DFT results

Ga2YLaO6 (space group R32, #155)
functional: PBE0@PBE
calculated E_g (direct): 6.319 eV

HgCdSTe (space group P3m1, #156)
functional: PBE0
calculated E_g (direct): 0.506 eV

Ti3ZrO8 (space group P-4m2, #115), (110) plane strained biaxially by -2.4%
functional: GW (G0W0 from PBEsol)
calculated E_g (direct): 3.807 eV

LiRbF2 (space group C2/c, #15), uniaxial [100] strain of +2.4%
functional: PBE+D3(BJ)
calculated E_g (direct): 6.473 eV

W4S3Se4Te (space group P3m1, #156), under an applied pressure of 0.5 GPa
functional: r2SCAN+D3(BJ)
calculated E_g (direct): 0.826 eV

Ga2SeS (space group R3m)
functional: GW (G0W0 from PBE)
calculated E_g (direct): 2.062 eV

ZrSn2S6 (space group C2/m), -2.25% biaxial strain in the (001) plane, other dimensions held
functional: rev-vdW-DF2
calculated E_g (direct): 1.032 eV

ScSbSTe2, sheet
functional: PBEsol
calculated E_g (direct): 0.233 eV

Y3Sc2GaN6 (space group P3m1), +1.6% biaxial strain in the (11-20) plane
functional: HSE06
calculated E_g (direct): 1.793 eV

CdSrF4 (space group P4/mmm, #123)
functional: PBE
calculated E_g (direct): 4.057 eV

LuAlO3 (space group P21/m, #11)
functional: PBEsol
remark: doubtful
calculated E_g (direct): 3.728 eV

SnGeSi14 (space group P-4m2, #115)
functional: LDA
calculated E_g (direct): 0.296 eV

vacancy-ordered double perovskite cesium platinum iodide
functional: optB88-vdW
calculated E_g (direct): 0.285 eV
expt.: optical gap = 1.3 eV (powder, UV-vis-NIR with integrating sphere)

MgZn3SSe3 (space group Pm), -2% biaxial strain in the (001) plane
functional: PBE0@PBE
calculated E_g (direct): 3.369 eV

Al5AgS8 (space group F-43m, #216), under an applied pressure of 9 GPa
functional: mBJ
calculated E_g (direct): 2.185 eV

CdZn3SSe3 (space group R3m), +2% uniaxial strain along [1-100], other dimensions held
functional: PBE0@PBE
calculated E_g (direct): 2.699 eV

SnTiCaPbO6 (space group F-43m, #216), lattice fixed to that of PbCaHfSnO6
functional: PBE
calculated E_g (direct): 2.452 eV

cubic barium zirconate, under uniaxial strain of +2.25% in the [001] direction, other dimensions fixed
functional: GW (G0W0 from PBEsol)
calculated E_g (direct): 4.900 eV
expt.: unstrained BaZrO3 (cubic perovskite, Pm-3m): smallest direct gap = 4.89 eV (UV-visible transmittance)

Sn2CaSrO6 (space group P4/mmm, #123)
functional: HSE06
calculated E_g (direct): 4.207 eV

BaSr2Ti3O9 (space group P-3m1), +2.25% biaxial strain in the (0001) plane
functional: HSE06
calculated E_g (direct): 3.223 eV

NiAs-type barium oxide (space group P63/mmc, #194), under uniaxial strain of -2.4% in the [1-100] direction, other dimensions fixed
functional: PBEsol
calculated E_g (direct): 2.408 eV
expt.: unstrained BaO (NaCl type, Fm-3m): smallest direct gap = 3.98 eV (single crystal, 2 K, direct gap at X point)

GaYInScN4 (space group P2/m, #10), uniaxial [100] strain of +1.6%
functional: PBEsol
calculated E_g (direct): 0.237 eV

Zn5CdSe6 (space group P3m1, #156)
functional: r2SCAN+rVV10
calculated E_g (direct): 1.456 eV
expt.: Zn5CdSe6 (alloy, F-43m): band gap = 2.43 eV (295 K, free-exciton photoluminescence)

GaInS2 (space group P-6m2, #187)
functional: r2SCAN+D3(BJ)
calculated E_g (direct): 1.556 eV

tin diselenide, sheet
functional: HSEsol
calculated E_g (direct): 1.787 eV

Al3GaN4 (space group Pm-3m), +2.25% biaxial strain in the (001) plane, other dimensions held
functional: LDA
calculated E_g (direct): 1.427 eV
expt.: Al0.75Ga0.25N (alloy, wurtzite, P63mc): band gap = 5.25 eV (film, 300 K, deep-UV photoluminescence)

BiSbSe2Te (space group P2/m, #10)
functional: HSE06
calculated E_g (direct): 0.656 eV
expt.: BiSbSe2Te (alloy, R-3m): band gap = 0.26 eV (5 K, onset of infrared transmittance)

MoWSe4 (space group P-6m2, #187)
functional: GW (G0W0 from PBE)
remark: doubtful
calculated E_g (direct): 1.702 eV
expt.: MoWSe4 (alloy, P63/mmc): smallest direct gap = 1.56 eV (optical absorption at room temperature)

W2AlLiO8 (space group P2, #3), (100) plane strained biaxially by -2.25%
functional: mBJ
calculated E_g (direct): 4.226 eV

Hf3S4Se2 (space group P3m1)
functional: GW (G0W0 from PBE)
calculated E_g (direct): 2.247 eV

InKBrI (space group R3m, #160), under an applied pressure of 1.5 GPa
functional: HSE06
calculated E_g (direct): 3.186 eV

Sn4Se5S3 (space group Cm, #8)
functional: r2SCAN+D3(BJ)
calculated E_g (direct): 0.675 eV